Calculated properties

When alpha-Fe is calculated with DFT-PBEsol, the incompressibility is 226 GPa. In the lab, it shows a bulk modulus of 168.3 GPa (300 K).

When a two-dimensional structure of ordered W0.5Mo0.5Se2 is calculated with DFT (LDA), the VBM depth below vacuum is 5.5 eV.

We ran rSCAN on hexagonal Ge3C [P63mc, no. 186] (remark: doubtful: it includes the strain energy of another functional's geometry) and found that its E_form is 0.6 eV per atom.

When LaHg5 [P6/mmm] is calculated with PET-OMat-S (machine-learned potential) (remark: doubtful: it relaxed to a cell whose proportions differ from the given one's by over 8%), the stiffness matrix element C11 is 78.03 GPa, the stiffness matrix element C12 is 43.93 GPa, the stiffness matrix element C13 is 23.35 GPa, the stiffness matrix element C33 is 31.51 GPa and the stiffness matrix element C44 is -0.12 GPa.

We ran WC on orthorhombic RbAuSe [Cmcm, no. 63] (remark: doubtful: it relaxed to a cell whose proportions differ from the given one's by over 8%) and found that its atomic volume is 31 Å^3/atom. When it is measured, the volume is 31.76 Å³/atom (diffraction).

We ran MACE-MPA-0 (machine-learned potential) on cubic ordered Y2Mg0.5Zn0.5S4 [F-43m, no. 216] (uniaxial strain ∥ [111]: +1.5%, transverse dimensions constant) and found that its energy relative to the unstrained structure is 1.673 meV per atom and its uniaxial stress σ (positive in tension) is 1.455 GPa.

When orthorhombic YCuOS [Pmm2, no. 25] (biaxial ε_∥ = +2.4%, (001) plane) is calculated with DFT-PBEsol, the cell length a is 3.910 Å, the unit-cell edge length b is 4.335 Å, the lattice parameter c is 3.995 Å, the ρ is 4.917 g/cm3, the avg. NN distance r_NN is 2.193 Å and the shortest center-to-vertex distance in the S coordination polyhedron is 2.369 Å.

When rhombohedral ordered Cd0.75Zn0.25S0.5Se0.5 [R3m, no. 160] (biaxial ε_∥ = -3%, (11-20) plane) is calculated with Stillinger-Weber (force field), the energy relative to the unstrained structure is 19.05 meV per atom and the mean in-plane stress σ_∥ (positive = tensile) is -4.232 GPa.

When cubic HfO2 [Fm-3m] is calculated with DFT-r2SCAN, the m_e* is 0.85 m0.

We ran DFT-PBEsol on orthorhombic Mn2Fe3Ni7 [Fmmm, no. 69] and found that its magnetic moment per atom is 1.5 μ_B/atom.

When tetragonal MgSnO2 [P4mm, no. 99] (P = 1 GPa) is calculated with PBE+D3(BJ), the atomic volume is 16 Å^3/atom.

We ran DFT-PBE on cubic ScMg3 [Pm-3m, no. 221] (remark: doubtful) and found that its atomic volume is 23 Å^3/atom.

When orthorhombic VSnS4 [Cmmm, no. 65] (P = 3 GPa) is calculated with SCAN, the D(E) averaged from about 0.2 eV below to about 0.2 eV above E_F is 0.253 states/eV per atom, the spin polarization around the Fermi energy is 68.22 % and the largest on-site spin moment is 1.300 μB.

When a two-dimensional structure of InS is calculated with DFT (LDA), the EA is 4.6 eV.

When 3R-BN is calculated with GW (G0W0 from PBE), the calculated direct gap E_g,dir is 6.418 eV. In experiments on BN (hexagonal (h-BN), P63/mmc), the smallest direct gap is 6.4 eV (film, 300 K, photocurrent spectroscopy).

When rhombohedral TaCo3 [R-3m, no. 166] (under uniaxial strain of +3% in the [0001] direction) is calculated with MACE-MPA-0 (machine-learned potential), the atomic volume is 12 Å^3/atom. In the lab, unstrained TaCo3 (R-3m) shows a volume of 12.21 Å³/atom (diffraction).